Computed values

PET-MAD-S 1.6 (machine-learned potential) gives ordered MgTe₀.₂₅S₀.₂₅Se₀.₅ [I4̄2m] a polycrystalline shear wave velocity of 2.346 km s⁻¹ and a Debye temperature Θ_D from the average sound velocity of 261.0 K. PBE+D3(BJ) predicts that an isolated sheet of VSe₂ [P3̄m1] (4 layers) (remark: not the ground state) has a density of states N(E) averaged over approximately E_F ± 0.2 eV of 0.650 states/eV per atom, a spin polarization near E_F of -2.82 % and a largest local magnetic moment (spin contribution) of 0.446 μB. r2SCAN predicts that a neutral S vacancy (next to 3 Cd and 1 Zn) in CdZn2S3 [P3m1] (24-atom cell, from the pure elements) has an E_form of 2.4 eV. MEAM (force field) gives CoNiAl₂ [P4/mmm] (remark: doubtful: it relaxed to a cell whose proportions differ from the given one's by over 8%) a volume per atom of 12 Å^3/atom. PET-OMAD-S (machine-learned potential) predicts that a (112̄0) slab of Pb₄SnSe₅ [R3̄m] (4.3 Å film) has a specific surface energy of 0.3 J/m2. revPBE gives a (100) slab of monoclinic AlGaO₃ [C2/m] (20.9 Å film) a theoretical E_g (direct) of 2.766 eV. In the lab, AlGaO3 (alloy, R-3c) shows a band gap of 6.45 eV (film, XPS energy-loss onset). r2SCAN gives NbV₂B₃ [I4/mmm] (remark: doubtful: it includes the strain energy of another functional's geometry) a formation energy of -0.5 eV/atom. PBE predicts that ordered HfTa₀.₅Nb₀.₅C₂ [P4/mmm] (remark: without LO-TO splitting) has a highest-frequency Γ mode without LO–TO splitting of 657 cm^-1. r2SCAN gives nitrogen incorporated on the oxygen sublattice (N_O) (next to 1 W) in WO₃ [P4̄2₁m] (4.17% N) a theoretical largest energy gap near the Fermi level of 0.563 eV and a theoretical electronic gap between occupied and empty levels of 0.563 eV. In the lab, undoped WO3 (phase not stated) shows a band gap of 2.8 eV (orthorhombic). PBE gives a neutral sodium interstitial (Naᵢ) in NaAuF₄ [I4/mcm] (24-atom cell, from the pure elements) (remark: doubtful) an E_form of -2.3 eV. RPBE gives a sheet of InFe3O4Cl4 (remark: not the ground state) a magnetic moment of 1.2 μ_B/atom. vdW-DF-cx gives a neutral bismuth interstitial (Biᵢ) in CaMg₂Bi₂ [P3̄m1] (30-atom cell) a theoretical electronic gap between occupied and empty levels of 0.000 eV. LDA gives a sheet of InGaSTe (remark: doubtful) an ionisation energy of 5.3 eV. PBE gives nitrogen incorporated on the oxygen sublattice (N_O) (4-fold site) in monoclinic ZrO₂ [P2₁/c] (12.5% N) an a of 5.189 angstrom, a lattice parameter b of 5.284 angstrom, a length of lattice vector c of 5.427 angstrom, an average distance from the impurity site to the 4 nearest atoms of 2.280 angstrom and a relative variation of the volume per atom of 1.725 %. PBE predicts that a (112̄0) slab of Ga₂Al₂C₃ [R3̄m] (8.4 Å film) has a specific surface energy of 1.5 J/m2. LDA predicts that a (101) surface slab of SrNi₂As₂ (about 8 Å thick (on the ordered crystal's own axes)) has a workfunction of 4.6 eV.